Compound  Symmetry  Case  experiment  Theory  Remark  Result
KGeH₃ (potassium germyl)  Pmn2₁, no. 31  -  -  GGA-PBEsol  -  calculated largest Eg near the Fermi energy 2.414 eV; calculated HOMO-LUMO energy gap ΔEHL 2.414 eV
Zn₄P₆N₁₂O  I4̄3m, no. 217  antimony-for-phosphorus substitution (Sb_P), 1 out of 12  -  HSE  -  calculated largest Eg near the Fermi energy 4.272 eV; calculated HOMO-LUMO energy gap ΔEHL 4.272 eV
Sn₆SiO₈  F4̄3m, no. 216  -  -  GGA-PBEsol  -  calculated largest Eg near the Fermi energy 1.311 eV; calculated HOMO-LUMO energy gap ΔEHL 1.311 eV
Zn₄Cd₃Se₇  R3, no. 146  -  -  HSE  -  calculated largest Eg near the Fermi energy 1.891 eV; calculated HOMO-LUMO energy gap ΔEHL 1.891 eV
ErAgW2O8  C2/m  -  -  revPBE0  doubtful  calculated largest Eg near the Fermi energy 5.211 eV
RuLaBa₂O₆  P1̄, no. 2  neutral vacant oxygen site (Va_O) (site 3 of 3), periodic cell with 30 atoms  -  HSE  not the ground state; doubtful  calculated largest Eg near the Fermi energy 0.446 eV
Al₃B₂As₅  I4̄m2, no. 119  germanium-for-boron substitution (Ge_B), 1 out of 10  -  TASK  -  calculated largest Eg near the Fermi energy 1.012 eV; calculated HOMO-LUMO energy gap ΔEHL 0.000 eV
YTaO₄ (yttrium tantalate)  Pmn2₁, no. 31  -  YTaO4 (phase not stated): optical gap 5.2 eV (luminescence excitation spectrum)  HSE  -  calculated largest Eg near the Fermi energy 4.854 eV; calculated HOMO-LUMO energy gap ΔEHL 4.854 eV
SiTe2  C2/c  Nb substituting for Si, 1 in 12  -  DD-RSH-CAM  -  calculated largest Eg near the Fermi energy 1.121 eV; calculated HOMO-LUMO energy gap ΔEHL 1.121 eV; total spin moment per cell 1 Bohr magnetons; maximum spin magnetic moment on a single atom 0.870 Bohr magnetons
ordered GaP₀.₄As₀.₄Sb₀.₂  C2, no. 5  indium-for-gallium substitution (In_Ga) (next to 2 As and 2 P), 1 out of 15  -  HSE  -  calculated largest Eg near the Fermi energy 1.579 eV; calculated HOMO-LUMO energy gap ΔEHL 1.579 eV
Sc₂Br₂Cl  C2/m, no. 12  neutral interstitial scandium (Scᵢ), periodic cell with 30 atoms  -  HSE06+D3(BJ)  doubtful: a hybrid seldom loses a moment, so this one has probably kept a false state from its start  calculated largest Eg near the Fermi energy 0.612 eV; calculated HOMO-LUMO energy gap ΔEHL 0.000 eV; total spin moment per cell 0.000 Bohr magnetons; maximum spin magnetic moment on a single atom 0.000 Bohr magnetons
In5Ga3TeSe7  Pm  neutral Ga-on-Se antisite (site 4 of 7), 32-atom cell  -  vdW-DF2  -  calculated largest Eg near the Fermi energy 0.247 eV; calculated HOMO-LUMO energy gap ΔEHL 0.000 eV
ZnSnCdO₃  P2₁/m, no. 11  gallium-for-zinc substitution (Ga_Zn), 1 out of 4  -  HSE06+D3(BJ)  -  calculated largest Eg near the Fermi energy 1.464 eV; calculated HOMO-LUMO energy gap ΔEHL 0.000 eV
Sc₂Se₃ (scandium(III) selenide)  R3̄, no. 148  neutral interstitial scandium (Scᵢ), periodic cell with 40 atoms  undoped Sc2Se3 (Fddd): band gap 2.13 eV  mTASK  -  calculated largest Eg near the Fermi energy 1.759 eV; calculated HOMO-LUMO energy gap ΔEHL 0.000 eV
ordered CdS₀.₄Se₀.₆  I4̄m2, no. 119  neutral vacant sulfur site (Va_S), periodic cell with 30 atoms  -  PBEsol0  -  calculated largest Eg near the Fermi energy 2.293 eV; calculated HOMO-LUMO energy gap ΔEHL 2.293 eV
AuNaI₄O₁₂  P1, no. 1  germanium-for-iodine substitution (Ge_I) (site 2 of 4), 1 out of 8  undoped AuNaI4O12 (P1): band gap 2.6 eV  DD-RSH-CAM  -  calculated largest Eg near the Fermi energy 3.475 eV; calculated HOMO-LUMO energy gap ΔEHL 3.475 eV; total spin moment per cell 1 Bohr magnetons; maximum spin magnetic moment on a single atom 0.367 Bohr magnetons